DFT results

As measured, Cu (Fm-3m) has a mean surface energy of 1.7 J/m² (solid-vapor). PBEsol gives a (001)-oriented surface of Cu (19.6 Å film) a specific surface energy of 1.84 J/m^2.

LDA gives a (010)-oriented surface of Hf2O7Y2 [C2/m, No. 12] (14.1 Å film) (remark: doubtful: it includes the strain energy of another functional's geometry) a specific surface energy of 1.53 J/m^2.

In the lab, Al2O5Si (Pnma) shows a band gap of 9.1 eV (single crystal, XPS valence edge plus core-level electron energy loss onset). PBEsol predicts that Al2O5Si [Cmcm, No. 63] has a computed lowest direct band-gap energy E_dir of 5.498 eV.

PBE+rVV10L predicts that a neutral selenium antisite on the tellurium site (next to 3 Mo) in MoSe2Te2Ti [P3m1, No. 156] (24-atom cell) has a density of electronic states g(E) within roughly 0.4 eV on either side of the Fermi level of 0.416 states/eV per atom.

PBE predicts that the (110) surface of rock-salt YN [Fm-3m] (5.2 Å film) has a specific surface energy of 2.50 J/m^2.

SCAN gives a neutral As vacancy in CaAuAs [P63/mmc] (24-atom cell) (remark: doubtful: the moment doesn't fit the electron count, so bands are partly filled on this k-mesh) a net spin magnetic moment per cell of 0.501 Bohr magnetons and a max. atomic spin moment ms of 0.028 Bohr magnetons.

PBE+D3(BJ) predicts that Hg3Zn3Se3Te2S [P31m] has a ΔEf of -0.33 eV atom⁻¹.

LDA predicts that In2NP [R3m, No. 160] has an a of 3.780 angstrom, a c of 18.99 angstrom, a mass density of 5.822 g/cm³, a mean nearest-neighbour (NN) spacing of 2.245 angstrom and an average distance between each In atom and its closest neighbour of 2.200 angstrom.

When In2LiRu (Fm-3m) is measured, a = 6.439 Å (diffraction). PBE predicts that In2LiRu [Fm-3m, No. 225] has an a of 6.524 angstrom.

PBE+D3(BJ) gives sulfur-site phosphorus in HfSSe [P3m1, No. 156] (1 in 9) an a of 3.649 angstrom, a c of 5.861 angstrom, a mean dopant–neighbour distance over the 3 closest atoms of 2.542 angstrom and a relative change in volume per atom of -1.460 %.

SevenNet-0 (machine-learned potential) predicts that Ga substituting for Si in PdNiGeSi [Pmn21] (1 in 8) (remark: doubtful: it relaxed to a cell whose proportions differ from the given one's by over 8%) has a substitution energy of 0.03 eV.

PBE gives FeMo [Cmme, No. 67] a density of electronic states g(E) within roughly 0.2 eV on either side of the Fermi level of 0.718 states/eV per atom, a spin polarization near the Fermi level of 4.45 % and a max. atomic spin moment ms of 2.391 Bohr magnetons.

PBEsol predicts that a (100)-oriented surface of BaHf2O6Sr [I-42m, No. 121] (5.8 Å film) has an ionization potential (IP) of 5.00 eV.

PBE+D3(BJ) predicts that a free-standing 2D crystal of InSSbTe2 [R3m, No. 160] (1 layer) (remark: doubtful) has an ionization potential (IP) of 5.66 eV.

As measured, the (110) surface of InSb (F-43m) has an electron affinity of 4.59 eV (single crystal, (110) face, photoelectric threshold minus gap). HSE06 gives a (110)-oriented surface of InSb (7.0 Å film) an electron affinity (EA) of 4.11 eV.

PBE predicts that a (10-10)-oriented surface of C2SiTa [P63mc, No. 186] (11.1 Å film) has a specific surface energy of 1.52 J/m^2.